Simulation summary

We ran DFT (PBEsol) on GaSi3W2 in #99 and found that its lowest optical phonon frequency at Γ (imaginary shown as negative) is 138.1 1/cm, its phonon-limited basal-plane resistivity at 300 K is 15.94 micro-ohm cm, its phonon resistivity ρph parallel to c at T = 300 K is 52.40 micro-ohm cm, its λep is 0.232 and its conduction-electron mean free path at 300 K is 9.173 nm.

We ran hybrid DFT (HSE06) on CN3VW3 in #38 and found that its density of states within about 0.2 eV of the Fermi energy is 0.335 states/eV per atom.

When PbGe2S6 in Fdd2 is calculated with DFT (PBEsol) (remark: doubtful), the average electron effective mass is 0.64 mₑ.

We ran sX-LDA on Sr4GeTe5 in I4/mmm and found that its theoretical smallest direct gap is 1.475 eV.

When ordered ZnSe0.8Te0.2 in #44 is calculated with DFT-LDA (remark: doubtful: it includes the strain energy of another functional's geometry), the ΔHf is -0.6 eV/atom.

We ran DFT (PBEsol) on SeV in #194 (remark: not the ground state) and found that its net spin moment is 1.0 μ_B/atom.

We ran optB88-vdW on Zr2PdBi3 in P-4m2 and found that its ΔHf is -0.3 eV/atom.

We ran r²SCAN+D3(BJ) on Br2Cl4CsLiSn in #5 and found that its average electron effective mass is 1.14 mₑ.

When Ag3AuS2 in #166 is calculated with hybrid DFT (HSE06), the ΔHf is -0.2 eV/atom.

We ran DFT (PBEsol) on ordered Cs0.5K0.5CdAs in #12 and found that its maximum zone-centre phonon frequency ω_max of the modelled cell is 202.6 1/cm.

When BaBrLuO6 in #149 (at 9 GPa) is calculated with hybrid DFT (HSE06), the theoretical smallest direct gap is 3.051 eV.

When ordered Mg0.2Hg0.8S0.8Se0.2 in #160 is calculated with mBJ, the harmonic average of the effective mass of holes over crystal directions is 0.333 mₑ.

When CuIrSc2 in #225 (+2.4% biaxial strain in the (110) plane) is calculated with DFT-LDA, the density of states within about 0.2 eV of the Fermi energy is 0.622 states/eV per atom, the average electron speed at the Fermi level is 4.651 10⁵ m/s, the elastic strain energy is 13.43 meV atom⁻¹ and the average in-plane stress (tensile positive) is 5.467 GPa.

When LaAgAu2 in I4/mmm is calculated with hybrid DFT (HSE06), the density of states within about 0.2 eV of the Fermi energy is 0.444 states/eV per atom and the average electron speed at the Fermi level is 7.215 10⁵ m/s.

We ran HISS on ordered Mg0.8Zn0.2Se in #160 (at 1.5 GPa) and found that its theoretical energy band gap is 3.6 eV.

We ran DFT (PBEsol) on Lu3S8Y in #1 (on the lattice of YSc3S8) and found that its lowest optical phonon frequency at Γ (imaginary shown as negative) is 56.41 1/cm, its direction-averaged optical dielectric constant is 8.045 and its directionally averaged long-wavelength refractive index is 2.836.

When Li in Im-3m (-2.4% uniaxial strain along [001]) is calculated with OFR2, the density of states within about 0.2 eV of the Fermi energy is 0.470 states/eV per atom, the average electron speed at the Fermi level is 8.477 10⁵ m/s, the free-carrier plasma energy averaged over all directions is 6.841 eV, the ħω_p,ab is 6.828 eV, the bare c-axis plasma frequency ωp,c is 6.868 eV and the directionally averaged resistivity–mean free path product is 9.201 10⁻¹⁶ Ω m². When unstrained Li (Im-3m) is measured, the plasma energy is 6.4 eV (Drude fit to optical data).

We ran DFT (r2SCAN) on O2Si in #182 (+1.12% shear strain between [11-20] and [1-100]) and found that its average nearest-neighbour interatomic distance is 1.606 Å, its minimum first-shell coordination distance d_min of O is 1.602 Å and its longest O–X distance (X = first-shell neighbor) is 1.612 Å.

When ordered PtSi0.75Ge0.25 in #6 (-3% uniaxial strain along [001]) is calculated with TASK, the theoretical energy band gap is 0.0 eV.

We ran DFT (r2SCAN) on cubic CaNbO3 and found that its ΔHf is -3.0 eV/atom.

We ran B3LYP+SOC on CsAuC2 in P4/mmm and found that its lowest optical phonon frequency at Γ (imaginary shown as negative) is 22.76 1/cm.

When CSiY3 in #221 is calculated with DFT (PBEsol), the density of states within about 0.2 eV of the Fermi energy is 0.409 states/eV per atom, the G_Hill is 68.58 GPa, the Young's modulus E in the Hill approximation is 164.6 GPa, the elastic stiffness constant C11 is 212.6 GPa, the elastic stiffness constant C12 is 30.93 GPa and the elastic stiffness constant C44 is 56.74 GPa.

When HfO2 in #137 (+2.4% biaxial strain in the (100) plane) is calculated with SCAN+rVV10, the average volume per atom is 11 A^3/atom. In the lab, unstrained HfO2 (P21/c) shows a volume of 11.53 Å³/atom (diffraction).

We ran DFT (r2SCAN) on ordered Ba0.5Sr0.5In in #123 and found that its theoretical density is 5.228 g/cc, its average nearest-neighbour interatomic distance is 3.536 Å, its cell parameter a is 4.208 Å, its c is 8.154 Å and its mean bond length between the In site and its 14 nearest neighbours is 3.850 Å.

We ran MACE-MPA-0 (machine-learned potential) on CsLiH2 in R3m and found that its ΔHf is -0.1 eV/atom.

We ran hybrid DFT (HSE06) on NiPdW in #63 and found that its lowest optical phonon frequency at Γ (imaginary shown as negative) is 82.34 1/cm.

We ran DFT (r2SCAN) on ordered MnCd0.5Zn0.5O2 in #121 (on the lattice of Mg2CdZnO4) and found that its lowest optical phonon frequency at Γ (imaginary shown as negative) is 73.76 1/cm.

When B7NP6 in #119 (-2.4% uniaxial strain along [001]) is calculated with mBJ, the theoretical energy band gap is 1.3 eV.

We ran hybrid DFT (HSE06) on BaMgO8S2 in #148 (-1.2% biaxial strain in the (10-10) plane) and found that its theoretical energy band gap is 8.2 eV.

When Cd6MgTe7 in #160 is calculated with DFT (PBEsol) (remark: without LO-TO splitting), the highest optical phonon frequency at Γ is 263 1/cm.

When ordered BaSn0.5Ge0.5 in #38 is calculated with MS2, the ΔHf is -0.7 eV/atom.

We ran DFT (r2SCAN) on AuGa3La in #107 (on the lattice of LaNiGa3) and found that its ρλ along the c-axis is 21.29 10⁻¹⁶ Ω m².